Simulation summary

- InGa2Al3N6 (space group Cm): DFT (r2SCAN) calculated band gap 2.45 eV
- Ag$_{4}$CuIn$_{2}$Ni (space group Pmm2): MACE-MPA-0 (machine-learned potential) energy of formation 0.03 eV/atom
- Ag$_{6}$InSn (space group Pmm2): DFT (PBE) density 9.222 g/cm³, mean distance to the nearest neighbour 2.940 Å, lattice constant a 3.090 Å, lattice constant b 9.540 Å, mean distance from the Ag site to its 12 nearest neighbours 3.027 Å
- Ge5S2Se2Te (space group R-3m): PW91 (remark: doubtful: it includes the strain energy of another functional's geometry) energy of formation -0.24 eV/atom
- CHfNZr (space group R3m): PW91 density of states within about 0.2 eV of the Fermi level 0.244 states/eV per atom, mean Fermi velocity 8.399 10⁵ m/s
- BaO$_{2}$SV (space group Pmm2), +2.25% strain along the [010] axis, no transverse cell relaxation: DFT (PBE) density of states within about 0.2 eV of the Fermi level 0.428 states/eV per atom, spin polarisation near the Fermi level 89.34 %, largest spin moment on one atom 0.925 μB, uniaxial stress, positive in tension 2.269 GPa
- BN$_{2}$Sb (space group C2/m): SevenNet-l3i5 (machine-learned potential) (remark: doubtful: it includes the strain energy of another functional's geometry) energy of formation -0.15 eV/atom
- Cd3HgS3Se (space group P3m1): SevenNet-0 (machine-learned potential) elastic constant C44 11.69 GPa, Poisson's ratio (Hill average) 0.371, longitudinal speed of sound in a polycrystal 3.506 km/s, transverse speed of sound in a polycrystal 1.588 km/s, elastic Debye temperature 177.0 K
- HgSe$_{6}$Zn$_{5}$ (space group P3m1): LAK mean electron mass 0.15 m_e
- beta-Nb2N (space group P-31m): DFT (PBEsol) energy of formation -1.10 eV/atom; vs measured: formation enthalpy -255.6 kJ/mol (298.15 K, combustion bomb calorimetry)
- Al$_{2}$BiLaO$_{6}$ (space group I$\bar{4}$2m), uniaxial strain ∥ [001]: -1.5%: DFT (PBEsol) (remark: doubtful) hole mass (harmonic mean over directions) 1.518 m_e
- AlSn (space group P-6m2): DFT (r2SCAN) density of states within about 0.2 eV of the Fermi level 0.374 states/eV per atom
- AlNaSi (space group P4/nmm), uniaxial strain ∥ [001]: +1.5%: PET-MAD-S 1.6 (machine-learned potential) (remark: without LO-TO splitting) top optical phonon 399 cm-1
- AuZn4Al5 (space group Cm), on the lattice of AuCu4Al5: DFT (PBEsol) density of states within about 0.2 eV of the Fermi level 0.353 states/eV per atom
- B2 RuSc (space group Pm$\bar{3}$m), (001) biaxial strain, ε = +0.75%: CHGNet 0.3.0 (machine-learned potential) (remark: without LO-TO splitting) top optical phonon 92 cm-1
- Li$_{2}$MgNb$_{2}$O$_{7}$ (space group I4/mmm): DFT (PBEsol) calculated smallest direct gap 2.013 eV